Simulation summary

With r2SCAN+D4, we obtain for the (0001) surface of hexagonal LaCl3 (P63/m) (10.8 Å film) a calculated band-gap energy of 4.44 eV. Experiment gives bulk LaCl3 (P63/m) a band gap of 7.0 eV. With PBEsol, we obtain for the (100) surface of PtNiAl2 (Pmn21) (4.1 Å film) a calculated band-gap energy of 0.00 eV. With GW (G0W0 from PBE), we obtain for NaSi2N3 (Cmc21, #36) a calculated band-gap energy of 6.09 eV. With HSE06, we obtain for a nanosheet of BN a calculated band-gap energy of 5.63 eV. Calculations on GeSi4C (010) (Imm2, #44) (5.5 Å thick film) with r²SCAN yield a calculated band-gap energy of 0.00 eV. With HSE06@PBE, we obtain for CdI2-type MgI2 (P-3m1, #164) a calculated band-gap energy of 4.47 eV. Calculations on RhCuAl4 (100) (I422, #97) (11.9 Å thick film) with PBEsol yield a calculated band-gap energy of 0.00 eV. With r2SCAN+rVV10, we obtain for a nanosheet of ZrSSe (P-3m1, #164) (2 monolayers) a calculated band-gap energy of 0.92 eV. As measured, ZrSSe (P-3m1) has a band gap of 1.46 eV (single crystal, n-type, approximate). Calculations on the (11-20) surface of CuPt-ordered GaAlAs2 (R3m) (10.1 Å film) with HSE06@PBE yield a calculated band-gap energy of 1.35 eV. With HSEsol, we obtain for NaCrSe2 (11-20) (R-3m, #166) (7.6 Å thick film) a calculated band-gap energy of 0.99 eV. With HSE06@PBE, we obtain for Pb2MoWO8 (I-4, #82) a calculated band-gap energy of 4.38 eV. With PBEsol, we obtain for the (11-20) surface of GeSiCSn (R3m) (7.5 Å film) a calculated band-gap energy of 0.17 eV.